compound	symmetry	experiment	method	remark	formation energy [eV/atom]
TiNbVBi intermetallic	I4/mmm	-	AM05	doubtful: it includes the strain energy of another functional's geometry	0.06
Ti3Zn2In intermetallic	P4/mmm	-	HSE06	-	-0.16
magnesium cadmium mercury telluride MgCd2HgTe4	I-42m	-	r2SCAN	-	-0.59
SrAu2SiSSe3	P1	-	HSE06	-	-0.83
potassium zinc antimonide K4ZnSb2	R-3m	-	HSE06	-	-0.50
Sr2IrZn intermetallic	Amm2	-	HSE06	doubtful: it includes the strain energy of another functional's geometry	-0.23
MgTl2ZnF6	Fm-3m	-	LDA	-	-2.58
HfAg2	P6/mmm	-	PET-OMat-S (machine-learned potential)	-	-0.03
MgSc3Pt2 intermetallic	P4/mmm	-	r2SCAN	-	-0.93
lithium gallium silicide LiGaSi	P63/mmc	-	rSCAN	-	-0.08
Ti2NiAg intermetallic	P4mm	-	PET-OMat-S (machine-learned potential)	-	-0.18
cadmium zinc selenide CdZnSe2	Pmc21	-	r2SCAN+SOC	-	-0.79
NbNi2Cu intermetallic	P4/mmm	-	HSE06	-	0.11
PdSn2	Fm-3m	PdSn2 (I41/acd): formation enthalpy = -150 kJ/mol (at 300 K, by direct drop calorimetry)	r2SCAN	-	-0.35
Ta2Ru intermetallic	I4/mmm	-	HSE06	doubtful: it includes the strain energy of another functional's geometry	-0.43
AlPt2Ga intermetallic	I4/mmm	-	PBEsol	-	-0.71
manganese silicide MnSi2	P6422	-	LDA	-	-0.36
ZrWSeTe3	P3m1	-	HSE06	doubtful: it includes the strain energy of another functional's geometry	-0.61
TlGaSSe	P63mc	-	vdW-DF3-opt2	-	-0.34
HfZrTi2Ta4Ge4	Amm2	-	LAK	doubtful: it includes the strain energy of another functional's geometry	-0.50
Hf3Rh2Cu intermetallic	P4/mmm	-	SevenNet-l3i5 (machine-learned potential)	doubtful: it relaxed to a cell whose proportions differ from the given one's by over 8%	-0.65
ScCo4Au intermetallic	F-43m	-	PBEsol	-	-0.21
Y3PdAl5 intermetallic	P-62m	-	LDA	-	-0.70
TiNi2 intermetallic	Fd-3m	-	MS1	-	-0.39